crystal	space group	case	method	remark	result	measured
Zn2Hg2CdSe5	I-4m2	-1% (001) biaxial strain	r2SCAN meta-GGA	-	atomic volume 26 Å³/atom	-
Mg5BaP4	P-3m1	-	r2SCAN meta-GGA	-	atomic volume 22 Å³/atom	-
RuPt	P-3m1	on the lattice of RuNi	GGA-PBEsol	-	electrical resistivity at 300 K 10 μΩ cm	-
TiAg2K2S4	C222	-	r2SCAN meta-GGA	-	softest optical mode frequency at q = 0 (negative if unstable) 25.32 cm^-1; mean electronic dielectric constant ε_∞ 4.524; orientationally averaged refractive index in the long-wavelength limit 2.127	-
Zr2N2O	I4/mmm	-	DFT-LDA	-	atomic volume 17 Å³/atom	-
ZnAgAu2	P4/mmm	-	SOGGA	-	softest optical mode frequency at q = 0 (negative if unstable) 68.76 cm^-1	-
CuPtRuTi	Pmmm	-	r²SCAN+rVV10	-	atomic volume 14 Å³/atom	-
Zr3Pt2RhZn3	P-62m	-	HISS	-	theoretical band-gap energy 0.0 eV	-
ZrTeHBr	R3m	-	rVV10	-	formation energy per atom -1.1 eV atom⁻¹	-
ZnCuAuHf	F-43m	-	DFT-LDA	-	atomic volume 15 Å³/atom	-
AgPd2Mg	P4/mmm	at the lattice parameters of MgPd2Zn	GGA-PBEsol	-	phonon-limited in-plane resistivity ρ_ab at 300 K 2.773 μΩ cm; phonon resistivity ρ_ph parallel to c at T = 300 K 2.890 μΩ cm; e-ph coupling constant 0.111; electronic MFP λ_e (T = 300 K) 41.48 nm	-
Hg2MgTe3	Cmc21	-	r²SCAN+D4	-	atomic volume 34 Å³/atom	-
α-Ti	-	+1% [11-20] uniaxial strain	AM05	-	theoretical band-gap energy 0.0 eV	unstrained Ti (P63/mmc): band gap 0 eV (a metal, no gap)
IrVHf2O8	Cmm2	at the lattice parameters of Hf2NbIrO8	HSE06 hybrid DFT	-	theoretical minimum direct energy gap 1.291 eV	-
NaCa2SbO	P4/mmm	-	GGA-PBEsol	doubtful	static k value 24	-
AlGa2ScN4	I-4	-	GAM	-	theoretical band-gap energy 3.2 eV	-